When WNi4Al3 [I4/mmm] (-1% uniaxial strain along [001]) is calculated with DFT-PBEsol, the volume per atom is 12.2 Å³ per atom.

When tetragonal La2MoO6 [I-42m, tetragonal] is calculated with PET-OMat-S (machine-learned potential), the volume per atom is 16.8 Å³ per atom. In experiments on it, the volume is 14.85 Å³/atom (diffraction).

We ran DFT (r2SCAN) on tetragonal Sr2Sc2O5 [P4/mmm, tetragonal] and found that its volume per atom is 14.5 Å³ per atom.

When Cs3Rb3Bi2 [P3m1] (-1.6% biaxial strain in the (0001) plane) is calculated with DFT (r2SCAN), the volume per atom is 53.8 Å³ per atom.